First-principles data

According to GGA-PBEsol, fluorite-type Al₂Pt (Fm3̄m) (-2.4% uniaxial strain along [111]) has a volume of 17.0 Å³/atom. Measurements on unstrained Al2Pt (Fm-3m) find a volume of 17.20 Å³/atom (diffraction). At the GGA-PBEsol level, CuF3 (P6322) (-2% biaxial strain in the (10-10) plane) shows a volume of 10.5 Å³/atom. At the GGA-PBEsol level, TeO3 (R-3c) (-3% biaxial strain in the (0001) plane) (remark: doubtful: two programs disagree under PBEsol) shows a volume of 11.2 Å³/atom. Measurements on unstrained TeO3 (R-3c) find a volume of 11.27 Å³/atom (diffraction). At the MACE-MPA-0 (machine-learned potential) level, MgPb2Sn2S5 (Imm2) shows a volume of 24.6 Å³/atom.